r²SCAN+D4 gives C16 Zr2Ni (space group I4/mcm) a V/N of 18.2 Å3/atom. Experimentally, it has a volume of 18.32 Å³/atom (diffraction).